{"formula": "ZrTiInN", "sg": "P-6m2, hexagonal", "case": "-1.5% biaxial strain in the (0001) plane", "xc": "GGA-PBE", "V/N [Å³ per atom]": 15.8}
{"formula": "AuSbSSe", "sg": "Amm2", "case": "at 0.5 GPa", "xc": "GGA-PBEsol", "V/N [Å³ per atom]": 21.1}
{"formula": "β-Li3PO4", "sg": "Pmn21", "observed": "volume = 9.72 Å³/atom (diffraction)", "xc": "PET-MAD-S 1.6 (machine-learned potential)", "V/N [Å³ per atom]": 9.6}
{"formula": "TiVSi4", "sg": "F222, orthorhombic", "xc": "GGA-PBE", "V/N [Å³ per atom]": 13.5}